Computed values

* KInClBr (P4mm), +2% biaxial strain in the (100) plane: MACE-MPA-0 (machine-learned potential) average volume per atom 32.1 Å3/atom
* GaAlNP (Pmm2), +1.5% uniaxial strain along [100]: PET-OMAD-S (machine-learned potential) average volume per atom 15.2 Å3/atom
* ZrSnGeSi3N8 (R3m), +2.4% uniaxial strain along [0001]: r2SCAN average volume per atom 10.5 Å3/atom
* Li2TaVS6 (R3): PBE average volume per atom 18.7 Å3/atom
* Pb2Hf2N3F3 (Pmmm): SevenNet-l3i5 (machine-learned potential) average volume per atom 14.9 Å3/atom
* CsLi3O2 (P-3m1): SevenNet-l3i5 (machine-learned potential) average volume per atom 20.6 Å3/atom
* Hf3TiO8 (Pmm2): MACE-MPA-0 (machine-learned potential) average volume per atom 11.1 Å3/atom
* SnSi2CGe2 (I-4m2), +0.8% biaxial strain in the (001) plane: PBEsol average volume per atom 19.0 Å3/atom
* InGa2N3 (P3m1): PET-OMat-S (machine-learned potential) average volume per atom 13.2 Å3/atom
* LaB6 (Pm-3m): PBE average volume per atom 10.2 Å3/atom; vs lab value: volume = 10.26 Å³/atom (diffraction)
* Sc2Ge2S5 (P-3m1): rev-vdW-DF2 average volume per atom 20.7 Å3/atom
* MnTe2 (Pa-3), -1.5% biaxial strain in the (110) plane: PBE average volume per atom 24.1 Å3/atom; vs lab value: unstrained MnTe2 (Pa-3): volume = 27.89 Å³/atom (diffraction)
* CsPb4As3 (P4/mmm): PET-OMat-S (machine-learned potential) average volume per atom 36.5 Å3/atom
* LaLi2Al3 (P6/mmm): MACE-MPA-0 (machine-learned potential) average volume per atom 19.4 Å3/atom
* TaWO5 (Amm2), +4.5% biaxial strain in the (100) plane: PBEsol average volume per atom 14.6 Å3/atom
* Mn2NH (R-3m): r2SCAN (remark: doubtful) average volume per atom 8.1 Å3/atom